Computed values

Formula & Space group & Theory & Result & measured \\
\hline
GeVSe$_3$ & P2$_1$/m, no. 11 & r2SCAN+rVV10 & elastic constant (C44) 5.2 GPa; elastic constant (C55) 13.1 GPa; elastic constant (C66) 44.8 GPa; elastic constant (C15) 0.9 GPa; elastic constant (C25) 0.5 GPa; elastic constant (C35) -0.5 GPa & - \\
Tl2PaSb2Se6 & C2/m & r2SCAN+rVV10 & field gradient Vzz (Tl) -6.63 ×10²¹ V/m²; field gradient's asymmetry (Tl) 0.06; field gradient Vzz (Sb) -2.75 ×10²¹ V/m²; field gradient's asymmetry (Sb) 0.03; quadrupole coupling size (Sb) 36.1 MHz; highest NQR line (Sb) 10.8 MHz & - \\
HfCo$_6$Ge$_6$ & P6/mmm, no. 191 & DFT-r2SCAN & bulk modulus 191 GPa & - \\
Tl$_5$LaSe$_4$ & C2/m, no. 12 & r2SCAN+rVV10 & mean Bader basin volume (Tl) 31.6 Å³; mean Bader basin volume (La) 22.1 Å³; mean Bader basin volume (Se) 33.8 Å³ & - \\
C$_9$H$_8$O$_2$S & P2$_1$, no. 4 & DFT-HSE06 & calculated band gap 4.3 eV & - \\
V$_5$CrFe$_2$ & I4/mmm, no. 139 & DFT-r2SCAN & magnetisation 0.15 T; spin polarisation at Fermi level 0.0 % & - \\
Sn$_2$AsSe & R$\bar{3}$m, no. 166 & r2SCAN+rVV10 & permittivity at 633 nm (ε1) 3.1; permittivity at 633 nm (ε2) 61 & - \\
Zr$_3$GeN$_2$ & P6$_3$/mmc, no. 194 & DFT-r2SCAN & reflectance (450 nm) 60 %; reflectance (550 nm) 67 %; reflectance (633 nm) 69 %; reflectance (650 nm) 70 % & - \\
Ag5ZnGa6 & C2/m & DFT-r2SCAN & mean Bader basin volume (Ag) 18.0 Å³; mean Bader basin volume (Zn) 14.7 Å³; mean Bader basin volume (Ga) 16.3 Å³ & - \\
Pt5Ge2 & P4/mmm & DFT-r2SCAN & interband ε2 (3 eV) 17; interband ε2 (5 eV) 7.8 & - \\
Mg$_2$ZrFe$_9$ & R$\bar{3}$m, no. 166 & r2SCAN + spin-orbit coupling & magnetic anisotropy constant -1.30 MJ/m³; magnetic anisotropy energy -0.15 meV per magnetic atom; spin magnetisation 1.46 T & - \\
Sc$_2$Ir$_5$AlSi$_2$ & P4/mbm, no. 127 & DFT-r2SCAN & states at Fermi level with spin-orbit coupling 0.27 per eV per atom; cohesive energy with spin-orbit coupling 6.27 eV/atom & - \\
YFePoO$_6$ & P$\bar{3}$1c, no. 163 & r2SCAN+U & formation energy -1.9 eV per atom & - \\
NH4AuWSe4 & I-4 & r2SCAN+rVV10 shifted to the HSE06 gap & calculated onset above band gap 0.40 eV; onset of direct absorption at 10 per μm 2.10 eV; direct absorption at 589 nm 13 per μm; efficiency of an ideal solar cell 0.5 μm thick by direct absorption 16.1 % & - \\
Ca$_3$ZnIn$_2$ & Cmmm, no. 65 & DFT-r2SCAN & formation energy -0.5 eV per atom & - \\
tetragonal KN$_3$ & I4/mcm, no. 140 & DFT-r2SCAN & elastic constant (C11) 50.5 GPa; elastic constant (C12) 19.0 GPa; elastic constant (C13) 12.9 GPa; elastic constant (C33) 34.4 GPa; elastic constant (C44) 10.9 GPa; elastic constant (C66) 20.2 GPa & C13 = 11.7 GPa (ultrasonic), C33 = 32.3 GPa (ultrasonic), C44 = 8.8 GPa (ultrasonic) \\